Computed values

ordered AlSe0.75S0.25 (P3m1, #156), +1.5% biaxial strain in the (0001) plane | HSE06@PBE | calculated minimum direct energy gap: 2.682 eV
hexagonal GeSb4Te7 (P-3m1), +1.2% biaxial strain in the (0001) plane | rVV10 (remark: without LO-TO splitting) | ω_max(Γ): 154 cm^-1
CdHgZnTe3 (Imm2), +1.5% biaxial strain in the (001) plane | GGA-PBEsol | cell volume per atom: 32 A^3/atom
ordered W0.25Mo0.75S2 (Imm2, #44), -1% biaxial strain in the (010) plane | PBE+D3(BJ) | hole effective mass (harmonic mean over directions): 0.748 m0 | total energy per atom referenced to zero strain: 3.413 meV per atom | average in-plane stress (σ_xx + σ_yy)/2 (tensile > 0): -2.990 GPa
Li2CoCl4 (Cmmm, #65) | GGA-PBEsol (remark: doubtful) | unit-cell edge length b: 10.04 Å | lattice constant c: 3.561 Å | minimum first-shell distance around Li: 2.515 Å | maximum first-shell bond length around lithium: 2.526 Å; vs measured: a = 7.139, b = 10.19, c = 3.594 Å (low temperature orthorhombic, 3.5 K, neutron powder diffraction, on the paper's own axes)
LaY (P-6m2, #187), at 2 GPa | r²SCAN | cell volume per atom: 33 A^3/atom
ordered Ga1.5Al0.5Se3 (R3, #146) | GGA-PBEsol | elastic constant C44: 16.86 GPa | ν (Hill average): 0.355 | polycrystalline longitudinal sound velocity: 4.389 km s⁻¹ | S-wave velocity of the polycrystalline material: 2.083 km s⁻¹ | Θ_D (elastic): 252.7 K
AlB2-type ErSi2 | r²SCAN+D4 | magnetization M: 0.9 μ_B/atom
SnSe, two-dimensional (2D) nanosheet, -2% biaxial strain in its plane | revPBE (remark: doubtful: the cell's symmetry or starting geometry may have kept it from a lower structure) | hole effective mass (harmonic mean over directions): 0.105 m0 | total energy per atom referenced to zero strain: 9.389 meV per atom | average in-plane stress σ_2D (+ tensile, − compressive): -0.441 N/m
ScInGa2O6 (P-3m1, #164) | LDA | hole effective mass (harmonic mean over directions): 2.109 m0
ordered Ba0.5Sr0.5RuO3 (Imm2, #44), +1% biaxial strain in the (001) plane | r²SCAN | calculated energy band gap: 0.0 eV
Cs2CuAlI6 (P4/mmm, #123) | GGA-PBEsol (remark: doubtful: it includes the strain energy of another functional's geometry) | formation energy from the elements: -1.0 eV/atom